According to PET-MAD-S 1.6+D3(BJ) (machine-learned potential), ordered InTe0.5Se0.25S0.25 (space group P3m1) ((0001) biaxial strain, ε = +1.5%) has a mean atomic volume of 32.0 Å^3/atom.
According to SevenNet-l3i5 (machine-learned potential), Sc2Ni2N3Cl3 (space group P-6m2) has a mean atomic volume of 15.3 Å^3/atom.
At the SevenNet-l3i5 (machine-learned potential) level, Mn3AgZn4 (space group Cmmm) shows a mean atomic volume of 14.4 Å^3/atom.
According to PBEsol, TiTaVSi6 (space group P2) ((100) biaxial strain, ε = -1%) has a mean atomic volume of 13.4 Å^3/atom.
At the revPBE level, TiCoPtAl (space group Pmmm) shows a mean atomic volume of 14.4 Å^3/atom.
According to PBE+D3(BJ), Sn4S5Se3 (space group Pm) (Pm order with 50% unlike pairs) has a mean atomic volume of 23.8 Å^3/atom.
As measured, Cs (Im-3m) has a volume of 111.66 Å³/atom (78 K, diffraction). At the PBE+D4 level, bcc cesium shows a mean atomic volume of 111.5 Å^3/atom.
In the lab, unstrained Si3N4 (P63/m) shows a volume of 10.39 Å³/atom (150 K, diffraction). At the PBEsol level, willemite-II silicon nitride ((001) biaxial strain, ε = -2%) shows a mean atomic volume of 9.4 Å^3/atom.
According to vdW-DF-cx, CaMgGe (space group F-43m) has a mean atomic volume of 25.7 Å^3/atom.
At the PET-MAD-S 1.6 (machine-learned potential) level, In2GaTe2Se (space group Immm) ([010] axis strained uniaxially by +3%) shows a mean atomic volume of 27.6 Å^3/atom.
According to PBEsol, Cd3SeTe2 (space group I-4m2) ([100] axis strained uniaxially by -3.6%) has a mean atomic volume of 31.8 Å^3/atom.
At the PET-OMat-S (machine-learned potential) level, layered perovskite Sr2MoO4 (space group I4/mmm) shows a mean atomic volume of 14.9 Å^3/atom.
Measurements on unstrained MgO (Fm-3m) find a volume of 9.28 Å³/atom (77 K, diffraction). According to PET-OMAD-S (machine-learned potential), B1 magnesium oxide ((111) biaxial strain, ε = -1.2%) has a mean atomic volume of 9.2 Å^3/atom.
At the PET-OMAD-S (machine-learned potential) level, GaAlAsBi (space group R3m) ((11-20) biaxial strain, ε = +1%) shows a mean atomic volume of 27.6 Å^3/atom.
According to rigid-ion Morse (force field), ordered Sn0.5Si0.5O2 (space group P21) ([100] axis strained uniaxially by +1.2%) (remark: doubtful: it relaxed to a cell whose proportions differ from the given one's by over 8%) has a mean atomic volume of 14.7 Å^3/atom.
At the PET-OMat-S (machine-learned potential) level, Ti2NbVO8 (space group Pmmm) ((001) biaxial strain, ε = -0.5%) shows a mean atomic volume of 11.1 Å^3/atom.
According to PBEsol, Ba2La2MnO6 (space group I4/mmm) has a mean atomic volume of 16.4 Å^3/atom.
According to PBEsol, ordered Ge0.875Sn0.125 (space group P3m1) has a mean atomic volume of 24.3 Å^3/atom.
At the PBE level, GaAlSb2 (space group C2/m) shows a mean atomic volume of 23.7 Å^3/atom.
At the PET-MAD-S 1.6+D3(BJ) (machine-learned potential) level, Pb3ZnS3Se (space group Pm) shows a mean atomic volume of 30.3 Å^3/atom.
According to r²SCAN, Li4Cd2HfGeS8 (space group Pm) (at 0.5 GPa) has a mean atomic volume of 21.9 Å^3/atom.
At the PBEsol level, Si5C3Ge2 (space group I-4m2) ((001) biaxial strain, ε = -1.6%) shows a mean atomic volume of 13.5 Å^3/atom.
At the MACE-MPA-0 (machine-learned potential) level, Li3V3NbO8 (space group R-3m) (remark: not the ground state) shows a mean atomic volume of 10.7 Å^3/atom.
At the PBEsol level, Ge3C (space group Cm) shows a mean atomic volume of 17.0 Å^3/atom.
According to PET-OMat-S (machine-learned potential), Cu2InScO4 (space group P-3m1) has a mean atomic volume of 13.6 Å^3/atom.
At the PET-OMat-S+D3(BJ) (machine-learned potential) level, HfTi2VO8 (space group Pm) shows a mean atomic volume of 10.9 Å^3/atom.
According to revPBE, Sc2AgTiN4 (space group P-6m2) has a mean atomic volume of 13.5 Å^3/atom.
At the r²SCAN+rVV10 level, B2Se3 (space group R-3c) shows a mean atomic volume of 21.3 Å^3/atom.
As measured, CO2 (Pa-3) has a volume of 14.82 Å³/atom (150 K, diffraction). According to PBE, CO2 (space group Fm-3m) has a mean atomic volume of 7.6 Å^3/atom.
According to rev-vdW-DF2, VSeTe (space group P-6m2) ((0001) biaxial strain, ε = -2.4%) has a mean atomic volume of 21.8 Å^3/atom.
According to PBE, Ni2AuIn3 (space group Cccm) (at 7.5 GPa) has a mean atomic volume of 18.5 Å^3/atom.
At the optB88-vdW level, Y2PbZrO6 (space group R32) shows a mean atomic volume of 15.2 Å^3/atom.